Calculated properties

Formula, Symmetry, System, Method, Mean atomic volume [Å3/atom], measured
Nb2V2CN3, "P3m1, No. 156", -, DFT (PBEsol), 9.7, -
MoSn2S6, "R-3, No. 148", -, rVV10, 22.4, -
ordered Rb2Se0.5Te0.5, "R-3m, No. 166", -, r2SCAN+D3(BJ), 46.5, -
ordered PbZnSe0.5S0.5Te, "Pm, No. 6", -, N12, 28.4, -
Ba2CoAgC, "P4/mmm, No. 123", -, HISS, 24.9, -
BaMgAg2, R-3m, -, HSE12s, 29.6, -
Rb2HgGeSe4, "I-42m, No. 121", -0.5% biaxial strain in the (100) plane, rSCAN, 29.9, -
Ca2Pt2Ga, "Immm, No. 71", -, HSE12, 21.3, -
Sr2Ag3In, "Cm, No. 8", at 2 GPa, r2SCAN+SOC, 25.5, -
Ti2Se, "P6_3/mmc, No. 194", -, DFT-LDA, 16.5, Ti2Se (Pnnm): volume = 16.46 Å³/atom (diffraction)
δ-GaSe, P63mc, +1% uniaxial strain along [11-20], r2SCAN+D3(BJ), 24.7, unstrained GaSe (P63mc): volume = 24.41 Å³/atom (diffraction)
CaCu2P4, I4/mmm, -, HSE06 hybrid DFT, 18.2, -
Sn5PbS2Se2Te2, "Amm2, No. 38", -, r2SCAN meta-GGA, 29.0, -
Ta2CO, "P-3m1, No. 164", -, HSEsol+SOC, 11.0, -
Ca2MgPd2, "Immm, No. 71", -, r2SCAN meta-GGA, 22.6, -
NbB2, "R-3m, No. 166", -, r2SCAN meta-GGA, 10.6, -